Computed values

When cubic MnCo7 [Im-3m] is calculated with DFT (r2SCAN), the theoretical energy band gap is 0.00 eV.

When tetragonal CS2 [P42/mnm] (pressurized to 0.5 GPa) is calculated with HSE06+D3, the theoretical energy band gap is 3.84 eV.

We ran DFT-PBEsol on cubic Li2ZnTi3O8 [P213] (-1.6% (001) biaxial strain) and found that its theoretical energy band gap is 3.23 eV.

We ran DFT (r2SCAN) on Zn2SnSiSb4 [I-4] and found that its theoretical energy band gap is 0.55 eV.

When hexagonal NbC [P63/mmc] is calculated with DFT (r2SCAN), the theoretical energy band gap is 0.00 eV. When NbC (NaCl type, Fm-3m) is measured, the band gap is 0 eV (a metal, no gap).

We ran DFT (r2SCAN) on tetragonal CoZn6Pd [P4/mmm] (pressurized to 15 GPa) and found that its theoretical energy band gap is 0.00 eV.

When tetragonal MgZr2Mo [P4/mmm] (+2.25% axial strain along [001] at fixed cross-section) is calculated with r²SCAN+rVV10, the theoretical energy band gap is 0.00 eV.

When monoclinic Ag2CdGeSSe3 [Cm] is calculated with DFT-PBEsol (remark: doubtful: the gap is so narrow that the bands may be crossed or inverted), the theoretical energy band gap is 0.03 eV.

We ran HSE06+D3(BJ) on C26H18Se2 [P-1] (at 2 GPa) (remark: doubtful: the cell isn't fully relaxed) and found that its theoretical energy band gap is 2.51 eV.

We ran hybrid DFT (HSE06) on monoclinic Ag2HgSiS3Te [Cm] (+1% (010) biaxial strain) and found that its theoretical energy band gap is 1.10 eV.

When cubic MoPt3 [Pm-3m] (biaxially strained by +1.5% in the (001) plane, cell otherwise fixed) is calculated with PBEsol+SOC, the theoretical energy band gap is 0.00 eV.

We ran TASK on tetragonal SrMoS4 [I41/amd] (biaxially strained by +4.5% in the (001) plane, cell otherwise fixed) and found that its theoretical energy band gap is 1.90 eV.

When monoclinic Fe3Pt8 [C2/m] is calculated with hybrid DFT (HSE06), the theoretical energy band gap is 0.00 eV.

When monoclinic MgHgS2 [Cm] (biaxially strained by +2% in the (001) plane, cell otherwise fixed) is calculated with hybrid DFT (HSE06), the theoretical energy band gap is 1.96 eV.

When triclinic NiTa2Cl12 [P-1] (-2.4% [100] uniaxial strain) is calculated with GW (G0W0 from r²SCAN), the theoretical energy band gap is 4.10 eV.

When tetragonal Cd2Zn3Se5 [I-4m2] (+3.6% (001) biaxial strain) is calculated with RS-DDH, the theoretical energy band gap is 1.71 eV.

When monoclinic Ir2RhCu21 [P2/m] is calculated with hybrid DFT (HSE06), the theoretical energy band gap is 0.00 eV.

When trigonal Sc2Ge2O5 [P-3m1] is calculated with evGW@r²SCAN, the theoretical energy band gap is 1.71 eV.

When tetragonal Sr3Ge2O7 [I4/mmm] is calculated with hybrid DFT (HSE06), the theoretical energy band gap is 3.32 eV.

When orthorhombic Cd4SeSPo2 [Fmm2] is calculated with HISS, the theoretical energy band gap is 0.80 eV.

We ran DFT (r2SCAN) on hexagonal Mg4Pt2GaSn [P-6m2] (-0.5% [1-100] uniaxial strain) and found that its theoretical energy band gap is 0.00 eV.

When triclinic Ag3Te6BrCl2 [P1] (pressurized to 6 GPa) is calculated with hybrid DFT (HSE06), the theoretical energy band gap is 0.00 eV.

We ran hybrid DFT (HSE06) on monoclinic Ga2Al3AsSb4 [Cm] (-1% [010] uniaxial strain) and found that its theoretical energy band gap is 1.12 eV.

We ran GW (G0W0 from PBEsol) on cubic Mn2CoSn [F-43m] (pressurized to 20 GPa) (remark: doubtful) and found that its theoretical energy band gap is 0.00 eV.

We ran LAK on cubic YGa3 [Pm-3m] (-1% (001) biaxial strain) and found that its theoretical energy band gap is 0.00 eV.

When orthorhombic GeS [Imma] is calculated with HSE06+D3(BJ), the theoretical energy band gap is 0.78 eV. In the lab, GeS (orthorhombic layered alpha-GeS, Pnma) shows a band gap of 1.69 eV (0 K, optical absorption).

When orthorhombic Zr3Pt2NiSi3 [Imm2] (using the Ti3Pt2NiSi3 cell parameters) is calculated with DFT (r2SCAN), the theoretical energy band gap is 1.12 eV.

We ran OFR2 on hexagonal Nb2Cu3Ir [P63/mmc] and found that its theoretical energy band gap is 0.00 eV.

We ran hybrid DFT (HSE06) on orthorhombic In3Se [Imm2] and found that its theoretical energy band gap is 0.00 eV.

When trigonal Hf4SnSe6Te4 [P3m1] is calculated with OFR2, the theoretical energy band gap is 0.00 eV.

When Rb2Pt3S4 [Fmmm] (-3% biaxial strain in the (001) plane, other dimensions held) is calculated with HSE06@PBE, the theoretical energy band gap is 2.26 eV.

When trigonal Pb2In2S3Po2 [P-3m1] is calculated with hybrid DFT (HSE06), the theoretical energy band gap is 0.26 eV.